Simulation summary

formula, space group, case, functional, remark, result, measured
trigonal cesium silver hafnium fluoride (CsAgHfF6), P312, strained +2.25% in shear between [1-100] and [11-20], PET-OMat-S (machine-learned potential), -, lowest q = 0 optical phonon frequency ν_opt (minus sign if imaginary) 29.65 cm⁻¹, -
TaTiMn, Imma, -, DFT (r2SCAN), without LO-TO splitting, ω_max(Γ) 418 cm⁻¹, -
orthorhombic Pt-Cu-Zn compound Pt2CuZn, Pmmm, -, r2SCAN+SOC, -, E_f -0.4 eV per atom, -
CrCoPd2, P4/mmm, -, HISS, doubtful: it relaxed to a cell whose proportions differ from the given one's by over 8%; without LO-TO splitting, ω_max(Γ) 233 cm⁻¹, -
rhombohedral Pt2PdTe3Se3, R3, -, DFT (r2SCAN), -, mean density of states in a window of roughly ±0.4 eV centred on EF 0.356 states/eV per atom; highest Γ-point phonon frequency of the simulation cell 200.4 cm⁻¹; excess enthalpy over a mechanical mixture of P3m1 PdTeSe and P3m1 PtTeSe 4.175 meV per atom, -
monoclinic C5Si3, Cm, -, hybrid DFT (HSE06), -, lowest q = 0 optical phonon frequency ν_opt (minus sign if imaginary) 283.6 cm⁻¹, -
1T-PtS2, P-3m1, -, HSE06+D3, -, calculated minimum direct band gap 1.735 eV, -
trigonal Al3GaP3As, P3m1, -, DD-RSH-CAM, -, calculated band-gap energy 2.4 eV, -
tetragonal magnesium gallium telluride (MgGa2Te4), P-42m, -, PET-OMat-S (machine-learned potential), -, "average κL at 300 K 5.688 W/(m K); phonon thermal conductivity perpendicular to the c-axis at 300 K 6.588 W/(m K); lattice thermal conductivity parallel to c (300 K) 3.890 W/(m K); mean phonon thermal conductivity κph at 300 K, excluding phonon-isotope scattering 5.852 W/(m K)", -
rhombohedral NbK3SeTe3, R3m, -, DFT (r2SCAN), -, lowest q = 0 optical phonon frequency ν_opt (minus sign if imaginary) 46.44 cm⁻¹; ⟨ε∞⟩ 4.948; isotropically averaged refractive index n(λ → ∞) 2.224, -
orthorhombic tungsten nitride (W2N), Pnnm, with the lattice vectors of Nb2N, DFT (r2SCAN), -, mean density of states in a window of roughly ±0.2 eV centred on EF 0.531 states/eV per atom; direction-averaged Drude plasma frequency 4.889 eV; ⟨ρλ⟩ (orientational average) 10.68 10⁻¹⁶ Ω m², -
monoclinic lutetium gallium niobium oxide (LuGaNb2O8), Cm, -, r2SCAN+D3(BJ)-ATM, -, me* 1.30 mₑ, -
chalcopyrite CuAlSe2, I-42d, -, MACE-MPA-0 (machine-learned potential), -, E_f -0.6 eV per atom, -
cubic Ca-La-Au compound CaLaAu2, Fm-3m, -, DFT (r2SCAN), -, E_f -0.9 eV per atom, -
trigonal Ti2TaSiC4, P3m1, at p = 4.5 GPa, DFT (r2SCAN), -, mean density of states in a window of roughly ±0.2 eV centred on EF 0.442 states/eV per atom, -
tetragonal Ag3PS4, I-42m, -, BEEF-vdW, -, volume per atom 23 Å³ per atom, Ag3PS4 (Pmn21): volume 21.32 Å³/atom (diffraction)